DFT results

CuMoTe2S6 (#11) by r2SCAN+rVV10 → formation energy -0.12 eV atom⁻¹
MnMoF5 (#15) by r2SCAN+U → formation energy -2.82 eV atom⁻¹
ZnTaN2 (#71) by DFT (r2SCAN) → formation energy -0.69 eV atom⁻¹
TaCo4Ge4 (#186) by DFT (r2SCAN) → formation energy -0.10 eV atom⁻¹
Sr3NiZn2Sb4 (Pma2) by DFT (r2SCAN) → formation energy -0.75 eV atom⁻¹
Cd2VO3(PO4) (#4) by DFT (r2SCAN) → formation energy -2.17 eV atom⁻¹
Mg2HfV (#83) by DFT (r2SCAN) → formation energy 0.10 eV atom⁻¹
BaLaCoRuO6 (#2) by r2SCAN+U → formation energy -2.36 eV atom⁻¹
VSCl (#12) by r2SCAN+rVV10 → formation energy -1.45 eV atom⁻¹
HoMnFeSiC (#12) by DFT (r2SCAN) → formation energy -0.50 eV atom⁻¹
ZrVSbO7 (Pnma) by r2SCAN+rVV10 → formation energy -2.56 eV atom⁻¹
Co5Pd3 (#123) by DFT (r2SCAN) → formation energy 0.00 eV atom⁻¹
Y2Cu2O5 (#55) by r2SCAN+U → formation energy -2.43 eV atom⁻¹ [experimental value: Y2Cu2O5 (Pna21): formation enthalpy = -2210 kJ/mol (powder, 298.15 K)]
In2SiSe5 (#2) by r2SCAN+rVV10 → formation energy -0.54 eV atom⁻¹
HgReO3 (#99) by r2SCAN+rVV10 → formation energy -1.34 eV atom⁻¹
HgP2 (P63/mmc) by r2SCAN+rVV10 → formation energy 0.04 eV atom⁻¹